{"formula": "NaCl-type CdSe", "experimental value": "CdSe (P63mc): volume 28.05 Å³/atom (diffraction)", "xc": "r2SCANh", "volume per atom [Å^3/atom]": 22.9}